{"formula": "KF", "sg": "Fm-3m", "experimental value": "volume 19.11 Å³/atom (diffraction)", "xc": "DFT (PBEsol)", "mean atomic volume [Å^3/atom]": 18.5}